SrZn2O3 in Immm, No. 71, -1.5% biaxial strain in the (001) plane by vdW-DF2 => cell volume per atom 13.2 Å³ per atom
HfPd2Ag in I4/mmm by DFT-HSE06 => cell volume per atom 16.5 Å³ per atom
dihafnium silicide (Hf2Si) in P63/mmc, No. 194 by DFT-PBEsol => cell volume per atom 17.8 Å³ per atom
Hf3PtS3Se5 in P3m1, No. 156, -1% biaxial strain in the (0001) plane by rVV10 => cell volume per atom 23.4 Å³ per atom
GaAl2BN4 in P3m1 by DFT-PBEsol => cell volume per atom 9.6 Å³ per atom
Pb2CdSnS4 in R3m, No. 160 by PET-OMat-S (machine-learned potential) => cell volume per atom 24.9 Å³ per atom
MnBeZn2O4 in I-42m, No. 121, -0.8% uniaxial strain along [110] by DFT-PBEsol => cell volume per atom 10.5 Å³ per atom
Cd6SeS3Te2 in C2, No. 5 by DFT-r2SCAN => cell volume per atom 29.0 Å³ per atom
Nb4Co in Fmmm, No. 69 by DFT-HSE06 => cell volume per atom 16.2 Å³ per atom
BaSrCdMoO6 in F-43m, No. 216 by DFT-HSE06 => cell volume per atom 14.1 Å³ per atom
AuBiF4 in I41/amd, No. 141 by HSE12s => cell volume per atom 15.6 Å³ per atom
BSeCl in Amm2, No. 38 by r2SCAN+D3(BJ) => cell volume per atom 24.4 Å³ per atom
hexagonal La2O3 in P-3m1 by r2SCAN0 => cell volume per atom 16.2 Å³ per atom; vs experiment: La2O3 (Ia-3): volume = 18.62 Å³/atom (diffraction)
Ba2SnPbO6 in C2/m, No. 12, +2% uniaxial strain along [100] by DFT-r2SCAN => cell volume per atom 15.1 Å³ per atom
CaMgFe4O6 in C2/m, No. 12 by DFT-PBEsol => cell volume per atom 10.1 Å³ per atom
ZrNi2Si2 in I4/mmm, +2.4% biaxial strain in the (001) plane by DFT-HSE06 => cell volume per atom 13.8 Å³ per atom; vs experiment: unstrained ZrNi2Si2 (I4/mmm): volume = 13.61 Å³/atom (diffraction)
MoIn2SbO8 in Cmmm, No. 65 by DFT-PBEsol (remark: not the ground state) => cell volume per atom 12.2 Å³ per atom
RuPdGe2 in P4/mmm, No. 123 by MACE-MPA-0 (machine-learned potential) => cell volume per atom 14.8 Å³ per atom
ilmenite-type magnesium metasilicate, -0.75% uniaxial strain along [1-100] by DFT-r2SCAN => cell volume per atom 8.7 Å³ per atom; vs experiment: unstrained MgSiO3 (R-3): volume = 8.75 Å³/atom (diffraction)
Cu5In in P-6m2 by DFT-HSE06 => cell volume per atom 14.2 Å³ per atom
Ca2SeF2 in I4/mmm, No. 139 by DFT-r2SCAN => cell volume per atom 17.5 Å³ per atom
BeZnSn2As4 in I-42m by DFT-HSE06 => cell volume per atom 23.8 Å³ per atom
InAlP2 in P-4m2 by SevenNet-0 (machine-learned potential) => cell volume per atom 23.4 Å³ per atom
ilmenite-type zinc metasilicate by r2SCAN-L => cell volume per atom 9.1 Å³ per atom; vs experiment: ZnSiO3 (C2/c): volume = 11.05 Å³/atom (diffraction)